DFT results

At the GGA-PBEsol level, Hg4SSe3 [P3m1, No. 156] (+2.4% (0001) biaxial strain) shows a volume of 28.9 Å³/atom.

At the GGA-PBEsol level, SnAl2PbO6 [Fm-3m, No. 225] shows a density of 7.542 g/cm³, a mean distance to the nearest neighbour of 2.026 Å, a lattice constant a of 7.483 Å and a mean distance from the Al site to its 6 nearest neighbours of 1.871 Å.

At the GGA-PBE level, half-Heusler NiLuSb [F-43m, No. 216] shows a Poisson's ratio (Hill average) of 0.239, a longitudinal speed of sound in a polycrystal of 4.311 km/s, a transverse speed of sound in a polycrystal of 2.523 km/s and an elastic Debye temperature of 303.0 K. In the lab, it shows a longitudinal speed of sound of 4.5 km/s (polycrystal, 295 K, ultrasonic pulse measurement) and a transverse speed of sound of 2.585 km/s (polycrystal, 295 K, ultrasonic pulse measurement).

According to GGA-PBE, AlInN2 [P3m1, No. 156] has a shear modulus (Hill average) of 75.44 GPa, a Young's modulus (Hill average) of 194.0 GPa, an elastic constant C11 of 252.0 GPa, an elastic constant C12 of 99.42 GPa and an elastic constant C13 of 85.42 GPa.

At the GGA-PBEsol level, BiPd [Pm-3m] (remark: doubtful: it includes the strain energy of another functional's geometry) shows an energy relative to the Cmc21 structure of 72.19 meV/atom.

According to PET-MAD-S 1.6 (machine-learned potential), PbSi4C5 [R3m, No. 160] has a volume of 11.9 Å³/atom.

According to MACE-MPA-0 (machine-learned potential), In2GaAlN4 [P3m1] has a volume of 13.5 Å³/atom.

At the PET-OMAD-S (machine-learned potential) level, SnGeO4 [I-4m2] (+2.4% uniaxial strain along [001], other dimensions held) shows a lowest optical phonon at the zone centre (negative if imaginary) of 139.8 cm⁻¹.

According to GGA-PBEsol, V2PdNiSi2 [R3m] has a volume of 14.5 Å³/atom.

At the r²SCAN level, Mo3Nb2Hf3N8 [Pm, No. 6] (+1.5% axial strain in the [100] direction) shows a density of states within about 0.4 eV of the Fermi level of 0.380 states/eV per atom.

According to PW91, rubidium dichromate (Rb2Cr2O7) [C2/c, No. 15] (-3% axial strain in the [010] direction) has a calculated smallest direct gap of 2.788 eV.

According to r²SCAN, TaNbCN [P3m1] (-3.6% biaxial strain in the (10-10) plane) has a density of states within about 0.2 eV of the Fermi level of 0.529 states/eV per atom, a mean Fermi velocity of 4.415 10⁵ m/s, an energy relative to the unstrained cell of 24.61 meV/atom and a mean in-plane stress, positive in tension of -6.958 GPa.